First-principles data

W$_3$ZrS$_3$Se$_5$ (P3m1) by GFN1-xTB (tight binding) (remark: without LO-TO splitting) → highest phonon wavenumber at q = 0 (without LO–TO splitting) 400 cm-1
C40 CrSi2 (P6222), at 3 GPa by rSCAN → atomic volume 11.5 Å3/atom; vs measured: CrSi2 (P6422) at ambient pressure: volume 12.02 Å³/atom (diffraction)
PbGeO2 (P4mm) by DFT (LDA) → conduction-band effective mass 0.29 mₑ
ordered W$_{0.5}$Mo$_{0.5}$Al$_5$ (P312), under biaxial strain of +2% in the (10$\bar{1}$0) plane, other dimensions fixed by DFT-r2SCAN → DOS within ~0.4 eV of E$_F$ 0.190 states/eV per atom
LaScO$_3$ (P3m1) by GW (G0W0@PBE) → calculated energy band gap 5.41 eV; vs measured: LaScO3 (Pnma): band gap 6.0 eV (onset of optical conductivity)
HfPtCl$_6$ (P312), at p = 3 GPa by PBE+D3(BJ) → DOS within ~0.2 eV of E$_F$ 0.822 states/eV per atom
delta-TiH$_2$ (Fm$\bar{3}$m) by DFT (LDA) → atomic volume 6.8 Å3/atom; vs measured: volume 7.42 Å³/atom (diffraction)
ScInO$_2$Se (P2/m), at p = 15 GPa by DFT-PBEsol → longest Sc bond length in the first coordination shell 1.952 Å, volume strain ε$_V$ -12.58 %
Sb$_2$Te$_3$ (R$\bar{3}$m), uniaxial ε_[11$\bar{2}$0] = +4.5%, ε$_⊥$ = 0 by PBE+D3(BJ) → energy relative to the unstrained structure 14.67 meV/atom, uniaxial tensile stress (negative in compression) 3.202 GPa
BiVS$_4$ (P2/m), under biaxial strain of +3% in the (100) plane, other dimensions fixed by PBE+D3(BJ) (remark: doubtful) → highest spin magnetic moment among all atomic sites 0.344 μB
Ga2O2Se (I4/mmm) by DFT-PBE → atomic volume 13.9 Å3/atom
Ni$_2$TeCS$_2$ (P2$_1$), biaxial ε$_∥$ = +0.5%, (001) plane by PET-OMat-S (machine-learned potential) → atomic volume 15.8 Å3/atom
LiCa$_2$LaTi$_4$O$_{12}$ (I4/mmm) by DFT-PBEsol (remark: doubtful: it includes the strain energy of another functional's geometry) → ΔH$_f$ -3.10 eV/atom
B2 MgSc (Pm$\bar{3}$m) by DFT-r2SCAN → cell length a 3.597 Å, density 2.471 g/cm³, ⟨d$_{NN}$⟩ 3.115 Å, shortest center-to-vertex distance in the Sc coordination polyhedron 3.115 Å, longest Sc bond length in the first coordination shell 3.115 Å; vs measured: a = 3.597 Å (CsCl type, 298 K)
GeBiSb$_3$Te$_7$ (P3m1), uniaxial ε_[1$\bar{1}$00] = -2.4%, ε$_⊥$ = 0 by GLLB-SC → calculated minimum direct band gap 0.247 eV
KTiOTe (Pmm2), on the lattice of KTiOSe by LAK → magnetic moment 0.25 μB per atom
ordered GeS$_{0.5}$Se$_{0.5}$ (Cc) by rev-vdW-DF2 → density 4.758 g/cm³, ⟨d$_{NN}$⟩ 2.492 Å, cell length a 7.573 Å, unit cell dimension b 8.737 Å, cell length c 10.81 Å, β (conventional cell) 90.17 degrees
cubic perovskite YAlO3 (Pm-3m) by HSE06@PBE → calculated minimum direct band gap 5.375 eV
Fe$_6$CoNi (Amm2), biaxial ε$_∥$ = +1%, (001) plane by PET-OMat-S (machine-learned potential) → atomic volume 11.7 Å3/atom
PbZnSSe (P3m1), +1.5% [0001] uniaxial strain by rev-vdW-DF2 → atomic volume 24.8 Å3/atom
WSiC$_2$ (P6$_3$mc), -1.5% [11$\bar{2}$0] uniaxial strain by DFT-r2SCAN → DOS within ~0.2 eV of E$_F$ 0.337 states/eV per atom
Cd$_2$MgSeTe$_2$ (P3m1) by revPBE+D3(BJ) → conduction-band effective mass 0.11 mₑ
RuCo$_2$ (C2/m) by DFT (LDA) (remark: doubtful: it includes the strain energy of another functional's geometry) → ΔH$_f$ 0.20 eV/atom
LaYAl$_2$O$_6$ (P$\bar{3}$m1) by DFT-HSE06 → calculated energy band gap 5.16 eV
ordered HgSe$_{0.4}$Te$_{0.6}$ (Cm) by PET-OMAD-S (machine-learned potential) → K$_0$ 43 GPa
ordered Cd$_{0.6}$Zn$_{0.4}$O (R$\bar{3}$m), lattice fixed to that of Mg$_3$Zn$_2$O$_5$ by DFT-PBEsol → calculated minimum direct band gap 0.625 eV; vs measured: Cd0.6Zn0.4O (alloy, Fm-3m): smallest direct gap 2.7 eV (film)
Y$_3$AlO$_6$ (Cm), biaxial ε$_∥$ = -1.2%, (001) plane by DFT-PBEsol → energy relative to the unstrained structure 2.728 meV/atom, mean biaxial stress (tension positive) -2.437 GPa
ScInAl$_2$O$_6$ (P$\bar{3}$m1) by PET-MAD-S 1.6 (machine-learned potential) → atomic volume 10.6 Å3/atom
alpha-Li$_3$Sb by DFT-r2SCAN → density 3.003 g/cm³, ⟨d$_{NN}$⟩ 2.703 Å, cell length a 4.678 Å, cell length c 8.320 Å, mean first-shell distance at the Li site 2.965 Å; vs measured: density 2.96 g/cm³ (hexagonal, calculated density), a = 4.701, c = 8.309 Å (α, Na3As type, high-temperature modification)
ordered Ga$_{0.5}$Sc$_{0.5}$BN$_2$ (P3m1), lattice fixed to that of GaAlB$_2$N$_4$ by rev-vdW-DF2 → ⟨d$_{NN}$⟩ 1.721 Å, average distance from the Sc site to its 4 nearest neighbors 2.032 Å
NiSi$_2$ (Fm$\bar{3}$m), biaxial ε$_∥$ = +1%, (111) plane by SevenNet-l3i5 (machine-learned potential) → frequency of the lowest Γ-point optical mode (negative values denote imaginary frequencies) 255.0 cm-1
ordered Ga$_{0.8}$Al$_{0.2}$P (R3m) by r2SCAN+rVV10 → hole conductivity effective mass (directional harmonic mean) 0.243 mₑ